Simulation summary

## rhombohedral ZnSiO3 (zinc metasilicate) in R3c, No. 161
r²SCAN results
average volume per atom: 8.4 A^3/atom
observed: ZnSiO3 (C2/c): volume = 11.05 Å³/atom (diffraction)

## InGaN2 in I-42d
optB86b-vdW results
average volume per atom: 13.5 A^3/atom

## Ti4C2AsSe in P-6m2
PET-MAD-S 1.6 (machine-learned potential) results
remark: without LO-TO splitting
ω_max(Γ): 557 1/cm

## monoclinic HgIn2TeSe3 in Cm, No. 8
r²SCAN results
electron effective mass: 0.12 m_e

## L12 Pt3Ni
GGA-PBEsol results
minimum optical phonon frequency ω_min at the Γ point (imaginary modes negative): 123.4 1/cm

## zincblende magnesium telluride, -3.6% uniaxial strain parallel to [001]
PET-OMat-S+D3(BJ) (machine-learned potential) results
energy relative to the unstrained structure: 1.534 meV atom⁻¹
stress along the uniaxial loading direction (positive for tension): -0.474 GPa

## tetragonal TiGaSb in P4/nmm, No. 129
r²SCAN+SOC results
average volume per atom: 19.2 A^3/atom

## hexagonal WSTe in P-6m2, No. 187
r²SCAN+rVV10 results
remark: doubtful: the gap is so narrow that the bands may be crossed or inverted
calculated min. direct gap: 0.116 eV